r2SCAN meta-GGA predicts that W2Re (I4/mmm) has a formation enthalpy of 0.05 eV/atom.

G0W0@r2SCAN predicts that Cs2LiAlAs2 (Ibam, #72) has a theoretical G₀W₀ quasiparticle band gap of 2.60 eV.

r2SCAN+rVV10 gives KBa2PCl2 (P-3m1, #164) a theoretical bandgap energy of 1.61 eV.

r2SCAN+rVV10 predicts that Ca3BeCdAs2S2 (R-3m, #166) has a net magnetization of 0.00 Bohr magnetons per atom.

r2SCAN meta-GGA predicts that SnTa2O6 (P-1, #2) has a theoretical minimum direct band gap of 3.10 eV.

r2SCAN meta-GGA gives CaSm2Gd5N8 (I4/mmm) (remark: 4f moments left out) a largest atomic magnetic moment of 6.92 Bohr magnetons, a saturation magnetization of 1.59 T, a magnitude of the spin polarisation P at the Fermi energy of 99 % and an energy of the lowest non-ferromagnetic order relative to the ferromagnetic state of 23 meV per magnetic atom.

r2SCAN meta-GGA gives the (0001) surface of Ba3Pd2 (P63/mmc) an electron work function of 1.94 eV.

r2SCAN meta-GGA gives Zr3Al3C5 (P6_3/mmc, #194) an elastic shear modulus of 166 GPa and a Young's modulus of elasticity of 392 GPa. As measured, Zr3Al3C5 (P63/mmc) has a shear modulus of 157 GPa (ceramic) and a Young's modulus of 374 GPa (ceramic).

r2SCAN meta-GGA predicts that Na2AcNiAl21O35 (P-1, #2) has a largest atomic magnetic moment of 1.63 Bohr magnetons, a saturation magnetization of 0.00 T and an energy of the lowest non-ferromagnetic order relative to the ferromagnetic state of -2 meV per magnetic atom.

r2SCAN+rVV10 gives RbZr2OTe2 (P-3m1, #164) a formation enthalpy of -1.42 eV/atom.

r2SCAN meta-GGA gives Ca15Eu(O2)16 (I4/mmm, #139) a formation enthalpy of -2.07 eV/atom.

r2SCAN meta-GGA predicts that a TaMo7N12(13-4) slab (Cm, #8) has a γ_surf of 2.16 J/m2.

r2SCAN meta-GGA predicts that KHfTi2N4 (R3m) has a bulk elastic modulus of 169 GPa.

derived from HSE06, and from the study of self-trapping (r2SCAN+rVV10, with the carrier's self-interaction removed), with any spin-orbit correction gives CsInF3 (Fm-3m) a theoretical band gap (including any spin-orbit correction) minus the self-trapped hole level depth of 1.37 eV.

HSE06 hybrid DFT predicts that SiBAsO6 (P2_1, #4) has a theoretical minimum direct band gap of 6.76 eV.

r2SCAN meta-GGA predicts that Ti8Co17Al7 (Fm-3m, #225) has a mean atomic volume of 12.3 A^3/atom.

r2SCAN meta-GGA predicts that K2Sc12Ge3P2S10 (C2/m, #12) has a mean atomic volume of 21.4 A^3/atom.

r2SCAN meta-GGA predicts that InZr6Sn16RuO48 (P-31m, #162) has an elastic shear modulus of 99 GPa and a Young's modulus of elasticity of 254 GPa.

self-consistent phonons (a learned potential corrected by r2SCAN+U+rVV10, on DFT's structure as the potential relaxed it when warm) predicts that TiGe6NbMoF24 (C2/c, #15) (temperature: 300) has a static frequency of the softest supercell mode at room temperature from SCPH with a machine-learned potential corrected to r2SCAN+U of -59 cm⁻¹, a static ω of the softest unit-cell-doubling mode (SCPH, T = 300 K, ML potential corrected to r2SCAN+U) of -58 cm⁻¹, a static frequency of the lowest Γ-point optical phonon at room temperature (SCPH, r2SCAN+U-corrected potential) of -59 cm⁻¹, a static frequency of the softest zone-centre optic mode, when that mode is polar, from SCPH at room temperature using an r2SCAN+U-corrected interatomic potential of -59 cm⁻¹, an anharmonicity σ (300 K, incl. ZPM, SCPH, r2SCAN+U-corrected potential) of 0.39 and a σ (anharmonicity, no ZPM, 300 K, SCPH, r²SCAN+U-corrected potential) of 0.40.

r2SCAN meta-GGA gives Ag2CuSeBr2 (Imm2, #44) a mean atomic volume of 25.5 A^3/atom.

r2SCAN meta-GGA predicts that Mn6In2C3 (P4_2/m, #84) has an elastic shear modulus of 58 GPa and a Young's modulus of elasticity of 149 GPa.

DFT-LDA gives LiYMg6 (P-43m, #215) (compare: mixture) a LDA equilibrium volume of 22.58 A^3/atom, an E_f (LDA) of -0.015 eV/atom and a maximum local magnetic moment (LDA) of 0.00 Bohr magnetons.

r2SCAN meta-GGA predicts that CoVO4 (Cmcm, #63) has an elastic shear modulus of 73 GPa and a Young's modulus of elasticity of 182 GPa.

r2SCAN+rVV10 gives NaMgB13C (Ima2, #46) a bulk elastic modulus of 187 GPa.

r2SCAN meta-GGA predicts that Rh5IrAs3 (Amm2, #38) has a theoretical bandgap energy of 0.00 eV.

r2SCAN meta-GGA gives a Co8ZnAl7(110) slab (Pm-3m, #221) a γ_surf of 2.32 J/m2.

r2SCAN+rVV10 gives Li2CaMg2ON2 (R-3m, #166) a mean atomic volume of 11.2 A^3/atom.

derived from a search for surface states (r2SCAN+rVV10) predicts that BaPbS2 (P21/c) has a bulk bandgap retention at the surface with a semilocal functional of 100 %.

r2SCAN meta-GGA gives the (210) surface of NbNiSi (Pnma) (slab: large) a r2SCAN-calculated hydrogen adsorption energy ΔE_H of -0.86 eV.

r2SCAN+rVV10 gives KSi3P2 (C2/m, #12) a bulk elastic modulus of 56 GPa.

r2SCAN+rVV10 predicts that BaTa2S4 (Pbcm, #57) has a mean atomic volume of 21.9 A^3/atom.

r2SCAN meta-GGA gives Nb2N3 (P-4m2) a bulk elastic modulus of 330 GPa. As measured, Nb2N3 (Pnma) has a bulk modulus of 300 GPa (compression in a diamond anvil cell).